defect chalcopyrite HgGa2Se4 by RPBE -> atomic volume 28.7 Å³ per atom
monoclinic Cs3Nb2AsSe11 (space group Cc) by DFT (PBE) -> atomic volume 34.4 Å³ per atom [measured: volume = 31.08 Å³/atom (diffraction)]
9R-BaRuO3 (space group R-3m) by r²SCAN+D4 -> atomic volume 13.7 Å³ per atom [measured: volume = 13.78 Å³/atom (diffraction)]
B2 RuGa by DFT (PBEsol) -> atomic volume 13.4 Å³ per atom [measured: volume = 13.64 Å³/atom (diffraction)]
δ3-MoN by r²SCAN+D3 -> atomic volume 9.9 Å³ per atom [measured: volume = 10.01 Å³/atom (diffraction)]
cubic Cs2TeI6 (space group Fm-3m) by DFT (PBE) -> atomic volume 49.0 Å³ per atom
DyAs (space group Fm-3m) by r²SCAN+rVV10 -> atomic volume 24.1 Å³ per atom [measured: volume = 24.14 Å³/atom (diffraction)]
AlB2-type CrB2 by HSEsol -> atomic volume 7.8 Å³ per atom [measured: volume = 7.82 Å³/atom (diffraction)]